| formula | space group | case | functional | result | observed |
|---|---|---|---|---|---|
| Mg4SiS6 | Cc | (201) surface | DFT-r2SCAN | E_surf 0.5 J m-2 | - |
| Ti4ZnSi7 | I-4m2 | (116) surface | DFT-r2SCAN | E_surf 1.7 J m-2 | - |
| Sr4Cr3O9 | C2 | - | r²SCAN+U | formation energy per atom -2.8 eV atom⁻¹ | - |
| Zn2GeSiP4 | I-4 | (102) surface | r²SCAN+rVV10 | E_surf 1.1 J m-2 | - |
| RbSc2F7 | Cmmm | (100) surface | DFT-r2SCAN | E_surf 0.3 J m-2 | - |
| In1 O1 Ti3 | Pm-3m | (100) surface | DFT-r2SCAN | E_surf 1.5 J m-2 | - |
| C4 Ta1 V5 | C2/m | - | the RPA on the bulk modulus (on r²SCAN's orbitals) | RPA bulk modulus 238 GPa | - |
| ordered Hf0.5Zr0.5O2 | P21/c | - | G0W0@r²SCAN, before the exciton | computed G₀W₀ quasiparticle gap (excitonic effects neglected) 5.90 eV | - |
| O4 Ru1 Sr1 | I41/a | u: 9.2, double counting: following, bands: r2scan, kelvin: 600 | r²SCAN+DMFT at 600 K with U = 9.2 eV, paramagnetic | largest persistent on-site moment along one axis in the paramagnetic DMFT solution 1.30 μ_B; largest instantaneous local magnetic moment along one axis from DMFT 1.97 μ_B | - |
| Fe1 Ge3 | Cmce | - | DFT-r2SCAN | largest local moment 1.83 μ_B; magnetization 0.00 T; magnitude of the spin polarisation of the Fermi-level density of states 0.00 %; E(lowest non-FM order) − E(FM) -29 meV per magnetic atom | - |
| rhombohedral trinickel carbide | - | - | DFT-r2SCAN | V/N 10 Å3/atom | - |
| Cd2 Mg2 Se3 Te1 | C2 | - | DFT-r2SCAN | V/N 29 Å3/atom | - |
| Be2 N2 Sr1 | I4/mcm | - | DFT-r2SCAN | V/N 12 Å3/atom | volume 11.93 Å³/atom (diffraction) |
| MgInAlTe4 | I-4 | - | DFT-r2SCAN | mass per unit volume 4.67 g/cm^3; formation energy with respect to competing phases -1 meV/atom; cohesive energy per atom 3.08 eV atom⁻¹ | - |
| Cu9 Mn3 Sb7 Sc2 | P-6 | - | DFT-r2SCAN | V/N 18 Å3/atom | - |
| Fe3 Ga4 | C2/m | - | DFT-r2SCAN | shear modulus 66 GPa; elastic modulus (E) 169 GPa | - |